- orthorhombic Sb2Se3: r2SCAN+D3 lattice constant a 12.003 angstrom, b-axis length 3.985 angstrom, lattice constant c 11.593 angstrom [experiment: a = 11.68 Å (300 K, on the paper's own axes)]
- LuCo3 (R-3m): r2SCAN+D4 lattice constant a 4.952 angstrom, lattice constant c 23.547 angstrom [experiment: a = 4.955, c = 24.101 Å (PuNi3 type, X-ray diffraction)]
- Pd2Al (Pnma): HSE06+D3 lattice constant a 5.334 angstrom, b-axis length 3.999 angstrom, lattice constant c 7.678 angstrom
- ErPt3 (Pm-3m): vdW-DF2 lattice constant a 4.239 angstrom [experiment: a = 4.05 Å (ordered Cu3Au type)]
- CdP4 (P21/c): PBE0 lattice constant a 5.290 angstrom, b-axis length 5.166 angstrom, lattice constant c 7.640 angstrom, crystallographic angle β 99.01 deg [experiment: a = 5.27, b = 5.19, c = 7.66 Å (X-ray diffraction, on the paper's own axes)]
- B2 PdIn: MS2 lattice constant a 3.248 angstrom [experiment: a = 3.243 Å]
- LiSrAl3N4 (P-1): BLYP lattice constant a 5.926 angstrom, b-axis length 7.581 angstrom, lattice constant c 10.049 angstrom, α 83.84 deg, crystallographic angle β 76.92 deg, γ 79.66 deg
- Rb3Ta2AsS11 (Cc): B3LYP lattice constant a 14.996 angstrom, b-axis length 13.725 angstrom, lattice constant c 10.118 angstrom, crystallographic angle β 97.83 deg